With r2SCAN, we obtain for In₂GaP₃ (Imm2) (uniaxial [010] strain of -0.8%) a calculated lowest direct bandgap of 1.392 eV.

Calculations on Ag5In (Pmm2) with PBEsol yield a density of states N(E) averaged over approximately EF ± 0.4 eV of 0.284 states/eV per atom.

Calculations on ordered NiGe₀.₂₅Si₀.₇₅ (P2₁) ((001) in-plane biaxial strain of -4.5%) with PBEsol yield a density of states N(E) averaged over approximately EF ± 0.4 eV of 0.272 states/eV per atom, a strain energy per atom of 17.85 meV per atom and a mean biaxial stress (tension positive) of -5.636 GPa.

Calculations on inverse perovskite Ca₃SnO (shear strain of +6.75% between the [001] and [110] directions) with SevenNet-l3i5 (machine-learned potential) (remark: without LO-TO splitting) yield a highest optical phonon frequency at Γ of 286 1/cm.

With B3LYP, we obtain for Li2HOI (Pnma) a calculated band gap of 5.94 eV.

Calculations on PbCdSeTe (R3m) (4.5 GPa) with r2SCAN yield an a-axis lattice constant of 4.231 angstrom, a lattice parameter c of 20.66 angstrom, a volumetric mass density of 8.181 g/cm^3, an average nearest-neighbour interatomic distance of 2.916 angstrom, a minimum distance from Se to its nearest neighbors of 2.831 angstrom and a maximum first-shell bond length around selenium of 3.025 angstrom.

With PBEsol, we obtain for AuCu₅I₆ (P3m1) ((11-20) in-plane biaxial strain of -1%) a mean atomic volume of 27.4 A^3/atom.

Calculations on Cs2AuAlCl6 (Pmn21) (at 4 GPa) with PBE yield an a-axis lattice constant of 3.708 angstrom, a cell length b of 9.338 angstrom, a lattice parameter c of 14.87 angstrom, a volumetric mass density of 4.532 g/cm^3, an average nearest-neighbour interatomic distance of 2.530 angstrom and an average nearest-neighbor distance at the 6-coordinate Al site of 2.374 angstrom.

Calculations on ordered Hf₀.₂₅Zr₀.₇₅O₂ (P-4m2) with rSCAN (remark: doubtful) yield an orientationally averaged effective hole mass (harmonic average) of 1.536 m_0.

With optB88-vdW, we obtain for PbSn₄S₅ (I4/mmm) a mean atomic volume of 26.3 A^3/atom.

With LDA, we obtain for Sb₄NBr (P3m1) a density of states N(E) averaged over approximately EF ± 0.4 eV of 0.369 states/eV per atom.

Calculations on high quartz (SiO₂) ((0001) in-plane biaxial strain of +3%) with Tersoff (force field) yield a strain energy per atom of 8.356 meV per atom and a mean biaxial stress (tension positive) of 3.149 GPa.

Calculations on TiSiC₂ (P6₃mc) (uniaxial [0001] strain of -1.5%) with PBE0 yield a calculated band gap of 2.78 eV.

Calculations on TiMoN2 (P-6m2) with PET-MAD-S 1.6 (machine-learned potential) yield a softest optical mode frequency at q = 0 (negative if unstable) of 125.5 1/cm.

With LDA, we obtain for Ca₂TiSiO₆ (Fm-3m) an average electron effective mass of 0.96 m_0.

With r2SCAN+D3(BJ), we obtain for ZrCl₃ (P6₃/mcm) ((0001) in-plane biaxial strain of +0.8%) an a-axis lattice constant of 6.394 angstrom, a lattice parameter c of 6.001 angstrom, a volumetric mass density of 3.088 g/cm^3, an average nearest-neighbour interatomic distance of 2.544 angstrom, a minimum distance from Zr to its nearest neighbors of 2.544 angstrom and a maximum first-shell bond length around zirconium of 2.544 angstrom. In the lab, unstrained ZrCl3 (phase not stated) shows a density of 3 g/cm³ (291 K). In the lab, unstrained ZrCl3 (β-TiCl3 type, P63/mcm) shows a = 6.36 Å (X-ray diffraction).

With PET-OMAD-S (machine-learned potential), we obtain for Ag₃Cu₃Sn₂ (Pm) a mean atomic volume of 16.0 A^3/atom.

Calculations on SiSe₂ (P6₂22) with PBE+D3(BJ) yield a mean atomic volume of 31.9 A^3/atom. Measurements on SiSe2 (Ibam) find a volume of 28.28 Å³/atom (diffraction).

Calculations on ordered Sn₀.₅Ge₀.₅O (R-3m) with PBE yield a mean atomic volume of 15.1 A^3/atom.

Calculations on LiBiO2 (I41/amd) with SevenNet-0+D3(BJ) (machine-learned potential) yield a softest optical mode frequency at q = 0 (negative if unstable) of -142.8 1/cm.

With r2SCAN, we obtain for ThFe2 (Fd-3m) (at 3 GPa) a density of states N(E) averaged over approximately EF ± 0.2 eV of 1.108 states/eV per atom, a spin polarisation of the electronic states near the Fermi level of -35.34 % and a maximum spin magnetic moment on a single atom of 2.448 Bohr magnetons.

Calculations on FeNiB2 (Pmn21) (+2% biaxial strain in the (001) plane) with PBEsol yield an a-axis lattice constant of 3.132 angstrom, a cell length b of 5.198 angstrom, a lattice parameter c of 3.871 angstrom, a volumetric mass density of 7.176 g/cm^3, an average nearest-neighbour interatomic distance of 1.962 angstrom and a minimum distance from Ni to its nearest neighbors of 2.084 angstrom.

Calculations on LiFePO₄ (R-3) ((0001) in-plane biaxial strain of +1.5%) with PBEsol (remark: not the ground state) yield a maximum spin magnetic moment on a single atom of 3.396 Bohr magnetons. As measured, unstrained LiFePO4 (olivine, Pnma) has an ordered moment of 3.93 μB (single crystal, for Fe, 10 K, single-crystal neutron diffraction).

Calculations on a sheet of Sn2S3Se with HSE06@PBE (remark: doubtful) yield an electron affinity (EA) of 4.89 eV.